tetragonal Mg8CdBe7Te16 (space group I-4) by HSEsol -> ΔHf -0.72 eV/atom
Sc4V2O9 (space group P-3c1) by r2SCAN+U -> density 4.21 g cm⁻³, energy relative to the most stable decomposition products 48 meV/atom
monoclinic CuZr24W7N48 (space group Cm) by r²SCAN -> magnetic moment 0.00 μ_B/atom
rhombohedral La3IrCd3(11-20) surface (space group R-3) by r²SCAN -> r²SCAN adsorption energy E_ads of molecularly adsorbed CH4 -0.15 eV
orthorhombic Sc7SbS5(130) surface (space group Cmcm) by r²SCAN -> r²SCAN adsorption energy E_ads of molecularly adsorbed NH3 -1.03 eV
tetragonal V3Rh2 (space group I4/mmm) by r²SCAN -> elastic shear modulus 67 GPa, Young's modulus 182 GPa
tetragonal CuCd2GaSe4 (space group I-4) by HSE06 -> calculated minimum direct band gap 1.27 eV, calculated energy gap including spin-orbit interaction 1.18 eV
monoclinic Zn2WO4 (space group C2/c) by PBE0 -> calculated energy band gap 2.75 eV
CuZn2GaTe4 (space group I-42m) by HSE06 -> calculated minimum direct band gap 1.75 eV, calculated energy gap including spin-orbit interaction 1.49 eV
triclinic InVO4 (space group P-1) by HSE06 -> calculated minimum direct band gap 3.91 eV, density 5.53 g cm⁻³ [experimental value: InVO4 (phase not stated): density 4.61 g/cm³ (crystalline phase)]
rhombohedral KTmO2 (space group R-3m) by r²SCAN -> density 6.50 g cm⁻³, energy relative to the most stable decomposition products -160 meV/atom
orthorhombic ScW15Rh48 (space group Fmm2) by r²SCAN -> incompressibility 305 GPa
SrPd (space group Cmcm) by r²SCAN -> ΔHf -0.61 eV/atom
orthorhombic YNiGe2(131) surface (space group Cmcm) by r²SCAN (remark: on (131), next to Ni) -> H2 dissociation barrier relative to the adsorbed molecule at the r2SCAN level 0.26 eV, ETS for H2 dissociation in r2SCAN -0.14 eV
monoclinic Li2AgF4(11-1) surface (space group C2/c) by r²SCAN -> γ_surf 0.38 J/m²
cubic ordered Cd0.25Zn0.75Se(310) surface (space group P-43m) by r2SCAN+rVV10 (remark: perhaps lowered by a distortion) -> γ_surf 0.69 J/m²
orthorhombic TbPdGe (space group Imm2) by r²SCAN (remark: 4f moments left out) -> magnetic moment 0.00 μ_B/atom
rock-salt CrC by GGA-PBEsol -> maximum local magnetic moment 0.75 Bohr magnetons, saturation magnetization 0.00 T, Fermi-level spin polarization magnitude 0.00 %, energy gain of the FM state over the most stable alternative spin configuration -10 meV per magnetic atom
cubic Ca3AlO (space group Pm-3m) by r²SCAN (remark: the magnetic order is undecided) -> magnetic moment 0.10 μ_B/atom
tetragonal Ca2ZnGe2O7 (space group P-421m) by HSE06 -> calculated minimum direct band gap 4.92 eV
o-Zr3N4 by HSE06 -> calculated energy band gap 1.98 eV [experimental value: band gap 1.8 eV (optical absorption)]
hexagonal Ti4SiN3 (space group P63/mmc) by r²SCAN -> magnetic moment 0.00 μ_B/atom
Na2AgSb (space group Cmcm) by r²SCAN -> incompressibility 27 GPa
monoclinic Sr4LaO(BO3)3 (space group Cm) by r²SCAN -> static dielectric constant κ 10.4
orthorhombic ZnSiAsP (space group I212121) by r²SCAN -> ΔHf -0.33 eV/atom
orthorhombic Ba2SrO3(101) surface (space group Immm) by r²SCAN -> γ_surf 0.63 J/m²
trigonal ordered CdTe0.2Se0.8 (space group P3m1), Ag in an interstitial position (Ag_{i}) by r2SCAN+rVV10 (remark: may include the filling of a band) -> Ag binding energy (one added atom) -1.50 eV
monoclinic KSn2Se4 (space group Cm) by r²SCAN -> r2SCAN electronic dielectric constant 5.72
triclinic Sr16SbSi7O32(010) surface (space group P1) by r²SCAN -> γ_surf 0.77 J/m²
orthorhombic SrRhBi2 (space group Immm) by r²SCAN -> incompressibility 63 GPa
antiperovskite Mn3RhN (space group Pm-3m) by r²SCAN -> atomic volume 12.1 Å^3/atom [experimental value: volume 12.21 Å³/atom (diffraction)]
tetragonal ordered ZnSe0.25S0.75 (space group I-42m) by DD-r2SCANH with spin-orbit coupling -> calculated energy band gap 3.60 eV